First-principles data

| crystal | symmetry | system | lab value | theory | calculated direct gap E_g,dir [eV] |
|---|---|---|---|---|---|
| Ga3P2Sb | P3m1, no. 156 | - | Ga3P2Sb (alloy, F-43m): band gap = 1.7 eV (film, spectroscopic ellipsometry) | DFT-HSE06 | 0.530 |
| YAgO2 | P63/mmc, no. 194 | under biaxial strain of +3.6% in the (0001) plane, other dimensions fixed | - | HSE06@PBE | 4.069 |